Computed values

CHGNet 0.3.0+D3(BJ) (machine-learned potential) gives C$_{4}$H$_{6}$N$_{4}$O$_{3}$Se$_{2}$ (P$\bar{1}$) (at 3 gigapascals) a volume of 9.3 Å³/atom.
DFT (r2SCAN) gives Cl$_{3}$PbRb (R$\bar{3}$c) a volume of 34.3 Å³/atom.
DFT (PBEsol) gives Al$_{3}$Bi$_{7}$In$_{2}$Tl$_{2}$ (R3m) a volume of 36.0 Å³/atom.
CHGNet 0.3.0 (machine-learned potential) gives CF-type Al$_{2}$CaO$_{4}$ (at 8 gigapascals) a volume of 9.3 Å³/atom. Measurements on Al2CaO4 (P21/c) at ambient pressure find a volume of 12.76 Å³/atom (diffraction).
DFT (r2SCAN) gives AlGa$_{3}$N$_{3}$Sb (Pm) a volume of 15.7 Å³/atom.
DFT (LDA) gives AgCdCr$_{4}$Se$_{8}$ (F$\bar{4}$3m) a volume of 20.5 Å³/atom.
PBEsol+SOC predicts that Ag5Al2 (I4/mmm) (at 2.5 GPa) has a volume of 15.8 Å³/atom.
BEEF-vdW predicts that AuSbSe (C2/m) (at 6 GPa) has a volume of 24.0 Å³/atom.